DFT results

compound	symmetry	theory	calculated band gap [eV]	lab value
Ga4P4SZn	Imm2	HSE06	2.48	-
PbSr2	P-62m	r2SCAN	0.00	-
CdLaO4Sc	Pnma	TASK	4.34	-
BaSn19Sr3Zn4	R3	HSE06	0.24	-
Hg4K3RbSb4Se2Te10	Pm	DD-r²SCANH with spin-orbit coupling	1.54	-
orthorhombic SrPbO3	Pnma	G0W0 with spin-orbit coupling	1.55	band gap = 1.76 eV (optical)
Ba4Ge2LiN5O	P1	HSE06	3.06	-
Cs3InSb2	P-1	HSE06	1.35	-
La8Mg2N9	R-3m	r2SCAN	0.00	-
CuNiO2	I41/amd	HSEsol	2.89	CuNiO2 (phase not stated): band gap = 2.4 eV (sol-gel film, grain size 115 nm)
C2LiN7Na4	I4/mmm	HSE06	4.23	-
Ba3Be4Si4B4O21	P21	G0W0 with spin-orbit coupling	9.26	-
CdPb2S3	P-3m1	G0W0 with spin-orbit coupling	1.12	-
zinc-blende AlAs	F-43m	evGW0	2.51	band gap = 2.16 eV
Ga4HfSe6	R-3m	r²SCAN+D4	0.52	-
AgAl2	Fm-3m	r2SCAN	0.00	-